First-principles data

PET-OMat-S (machine-learned potential) run on CaMnCo10 (P6/mmm) (remark: without LO-TO splitting) finished: maximum zone-center phonon frequency (no LO-TO splitting) = 342 cm^-1
LDA run on rock-salt InN (Fm-3m) (remark: without LO-TO splitting) finished: maximum zone-center phonon frequency (no LO-TO splitting) = 295 cm^-1 [lab value: InN (F-43m): highest zone-centre phonon 457 cm⁻¹ (film, Raman scattering)]
PBEsol+D3 run on trigonal CdHgTe2 (P3m1), -3% uniaxial strain parallel to [11-20] (remark: without LO-TO splitting) finished: maximum zone-center phonon frequency (no LO-TO splitting) = 167 cm^-1
PBEsol run on orthorhombic GaAl3As4 (Amm2) (remark: without LO-TO splitting) finished: maximum zone-center phonon frequency (no LO-TO splitting) = 376 cm^-1
WC run on Rb2CaH4 (I4/mmm), -3% biaxial strain in the (110) plane, other dimensions held (remark: without LO-TO splitting) finished: maximum zone-center phonon frequency (no LO-TO splitting) = 1236 cm^-1
PBE run on PtPb (P63/mmc) (remark: without LO-TO splitting) finished: maximum zone-center phonon frequency (no LO-TO splitting) = 152 cm^-1
MACE-MPA-0 (machine-learned potential) run on orthorhombic Sr2ZrHfO6 (Amm2) (remark: without LO-TO splitting) finished: maximum zone-center phonon frequency (no LO-TO splitting) = 783 cm^-1
PET-OMat-S (machine-learned potential) run on MgY2Te4 (P-6m2) (remark: without LO-TO splitting) finished: maximum zone-center phonon frequency (no LO-TO splitting) = 230 cm^-1
PBE run on tetragonal TlSe (I4/mcm) (remark: without LO-TO splitting) finished: maximum zone-center phonon frequency (no LO-TO splitting) = 183 cm^-1
MACE-MPA-0+D3(BJ) (machine-learned potential) run on hexagonal Sc5GaN6 (P-6m2) (remark: without LO-TO splitting) finished: maximum zone-center phonon frequency (no LO-TO splitting) = 615 cm^-1
rVV10 run on MnCoCl2Br2 (C2/m) (remark: not the ground state; without LO-TO splitting) finished: maximum zone-center phonon frequency (no LO-TO splitting) = 224 cm^-1
PET-OMat-S (machine-learned potential) run on c-BAs, -2.4% equibiaxial strain in (001) (remark: without LO-TO splitting) finished: maximum zone-center phonon frequency (no LO-TO splitting) = 711 cm^-1 [lab value: unstrained BAs (zinc blende, F-43m): highest zone-centre phonon 698 cm⁻¹ (single crystal, 294 K, Raman spectroscopy)]
PET-OMAD-S (machine-learned potential) run on monoclinic SnGeSb4S8 (Cm) (remark: without LO-TO splitting) finished: maximum zone-center phonon frequency (no LO-TO splitting) = 296 cm^-1
SevenNet-0 (machine-learned potential) run on double perovskite Ba2ZnMoO6 (remark: without LO-TO splitting) finished: maximum zone-center phonon frequency (no LO-TO splitting) = 757 cm^-1 [lab value: highest zone-centre phonon 785 cm⁻¹ (powder, Raman)]
PET-OMAD-S (machine-learned potential) run on tetragonal Li2PbNSb (P4/mmm) (remark: without LO-TO splitting) finished: maximum zone-center phonon frequency (no LO-TO splitting) = 354 cm^-1
PBEsol run on cubic HfCo2 (Fd-3m), in the unit cell of TiCo2 (remark: without LO-TO splitting) finished: maximum zone-center phonon frequency (no LO-TO splitting) = 406 cm^-1